First-principles data

BaCe2O4 [Pnma]; r2SCAN+rVV10 (remark: the magnetic order is undecided); largest atomic moment: 0.92 μB; magnetisation: 0.19 T; size of the spin polarisation at Fermi level: 88 %; lead of parallel spins over the best other order: 1 meV per magnetic atom
lithium tin arsenide LiSn2As3 [Cc]; r2SCAN+rVV10; shear modulus: 21 GPa; Young's modulus: 54 GPa
intermetallic Ca2MgZn2 [Immm]; DFT (r2SCAN); magnetic moment: 0.00 μB per atom
zinc niobium vanadium oxide Zn24NbV15O64 [Cm]; DFT (r2SCAN); volume: 11.1 Å³ per atom
AuAl [Pnma]; DFT (r2SCAN); formation energy: -0.40 eV per atom; vs lab value: AuAl (β): formation enthalpy = -77.4 kJ/mol
pyrite-type N2Si, Sb_Si; the study of a defect (r2SCAN, against HSE06's band edges); defect's formation energy in mid-gap, under the growth that favours it: 4.16 eV
intermetallic TcFe4Al [P-1]; DFT (r2SCAN); volume: 12.5 Å³ per atom
barium neodymium bismuth oxide Ba2NdBiO6 [C2/m]; DFT (r2SCAN); volume: 16.7 Å³ per atom
β-As2Te3 [R-3m]; optB86b-vdW; magnetic moment: 0.00 μB per atom
Hf4B3C2 [Cmcm]; r2SCAN+rVV10; magnetic moment: 0.00 μB per atom
AlB6BiO18Sr6 [R-3]; DFT (r2SCAN); shear modulus: 46 GPa; Young's modulus: 117 GPa
Na2HgO2 [I4/mmm]; DD-r2SCANH with spin-orbit coupling; excess of the least direct gap over the band gap by DD-r2SCANH: 0.14 eV
cesium dysprosium cadmium telluride CsDyCdTe3 [Cmcm]; r2SCAN+rVV10 (remark: 4f levels left out); computed band gap: 1.82 eV
orthorhombic LaO3Y; DFT (r2SCAN); elongation of the equilibrium shape: 1.03; flatness of the equilibrium shape: 1.06; mean surface energy of the equilibrium shape: 1.16 J/m²; formation energy of a 5 nm particle: -3.619 eV per atom; sphericity of the equilibrium shape: 0.934
strontium calcium sulfide Sr3CaS4 [Cmmm]; r2SCAN+rVV10; computed band gap: 2.80 eV
zirconium cobalt germanide Zr4Co4Ge7 [I4/mmm]; DFT (r2SCAN); density: 8.11 g/cm³; energy above competing phases: -1 meV/atom; cohesive energy: 5.15 eV/atom; states at Fermi level: 0.44 per eV per atom
M6C-type CFe3W3; DFT (r2SCAN); bulk modulus: 250 GPa
Ca7GeO48Ru16 [Cm]; DFT-PBEsol; volume: 12.3 Å³ per atom
TmAl [Cmcm]; r2SCAN+rVV10 (remark: 4f moments left out; the magnetic order is undecided); largest atomic moment: 0.13 μB; magnetisation: 0.09 T; size of the spin polarisation at Fermi level: 27 %; vs lab value: TmAl (Pbcm): ordered moment = 5.5 μB (for Tm, 4.2 K, site I)
strontium yttrium molybdenum fluoride SrY7Mo8F48 [R-3]; DFT (r2SCAN) (remark: the magnetic order is undecided); magnetic moment: 0.01 μB per atom
lithium manganese iodide LiMnI4 [P2/m]; r2SCAN+rVV10; volume: 31.9 Å³ per atom
gamma-Bi2O6W(131) surface; DFT (r2SCAN); surface energy: 0.61 J/m²
sodium cobalt oxide Na3CoO3 [P-1]; r2SCAN+U; volume: 13.6 Å³ per atom; vs lab value: volume = 13.78 Å³/atom (diffraction)
Ca2AlVO5 [Ima2]; hybrid DFT (HSE06); computed band gap: 2.65 eV